Formula & Space group & Theory & ε$_{s}$ & experimental value \\
\hline
AgAl3As2Te2 & P-4m2 & r2SCANh & 9.4 & - \\
potassium titanium oxide (K$_{2}$Ti$_{12}$O$_{25}$) & P1 & HSE06 & 30.4 & - \\
strontium bismuth vanadium oxide (SrBiVO$_{5}$) & P-1 & r2SCAN & 13.9 & - \\
lanthanum molybdenum oxide (LaMoO$_{4}$) & C2/c & r2SCAN+U, with HSE06's ε∞ & 23.6 & - \\
zircon (ZrSiO$_{4}$) & - & PBE0 & 12.0 & static permittivity = 12 (zircon, ceramic, approximate value) \\
Pr$_{3}$O$_{4}$Br & Cmcm & r2SCAN & 13.8 & - \\
strontium aluminum arsenide (Sr$_{3}$Al$_{2}$As$_{4}$) & C2/c & r2SCANh & 14.9 & - \\
Mg$_{2}$SeS & Pna2$_{1}$ & HSE06 & 6.6 & - \\
scandium indium sulfide (ScInS$_{3}$) & Cmc2$_{1}$ & r2SCAN & 11.8 & - \\
DyAlO$_{3}$ (dysprosium aluminate) & Pnma & PBE0 & 16.3 & static permittivity = 17.6 (ceramic, at 10 GHz) \\
RbLuZnSe3 & Cmcm & r2SCANh & 10.6 & - \\
forsterite (magnesium orthosilicate) & Pnma & HSE06 & 7.1 & static permittivity = 6.3 (forsterite, commercial microwave dielectric ceramic) \\
SrTeO$_{4}$ (strontium tellurate) & Pbcn & HSE06 & 9.1 & - \\
Na3VO4 & Pmn21 & r2SCANh & 4.9 & - \\
Ruddlesden-Popper barium orthoplumbate & I4/mmm & r2SCAN0 & 23.6 & - \\
pyrite-type magnesium ditelluride & Pa-3 & r2SCAN0 & 11.3 & - \\
Ca$_{3}$MgSi$_{2}$O$_{8}$ (tricalcium magnesium disilicate) & Pmc2$_{1}$ & r2SCAN+U & 8.7 & - \\
Ca$_{3}$WO$_{6}$ (tricalcium tungstate) & R-3 & HSE06 & 14.0 & Ca3WO6 (P21/c): static permittivity = 15.3 (polycrystal, microwave dielectric measurement) \\
alpha-strontium aluminate & - & r2SCAN0 & 8.5 & - \\
RbNb$_{3}$O$_{12}$Te$_{2}$ & Pbcm & r2SCANh & 21.1 & - \\
kappa-gallium(III) oxide & - & r2SCAN & 17.1 & Ga2O3 (β, monoclinic, C2/m): static permittivity = 10 \\
AlBaSi$_{5}$O$_{2}$N$_{7}$ & P1 & HSE06 & 13.1 & - \\
KO$_{3}$ (potassium ozonide) & I4/mcm & r2SCAN, with HSE06's ε∞ & 4.7 & - \\
BiSbTe$_{3}$ & R3m & r2SCAN+rVV10 & 104.4 & - \\
alpha-Ga$_{4}$GeO$_{8}$ & - & r2SCANh & 9.7 & - \\
yttrium tungsten oxide (Y$_{3}$WO$_{7}$) & Cmcm & r2SCAN+U, with HSE06's ε∞ & 49.9 & - \\
Ga$_{2}$BaSiSe$_{6}$ & P1 & r2SCANh & 12.9 & - \\
scandium titanium oxide (Sc$_{2}$TiO$_{5}$) & Cmc2$_{1}$ & r2SCAN & 18.7 & - \\
LBO (lithium triborate) & - & r2SCANh & 5.5 & static permittivity = 7 (single crystal, along y, 298 K, at 1 kHz, approximate, loss 0.05) \\
Mg2(BO3)F & Pnma & r2SCAN & 7.2 & - \\
Ga$_{2}$BaSiS$_{6}$ & P1 & r2SCAN+rVV10 & 11.5 & - \\
erbium copper selenide (ErCuSe$_{2}$) & P3m1 & r2SCANh & 14.1 & - \\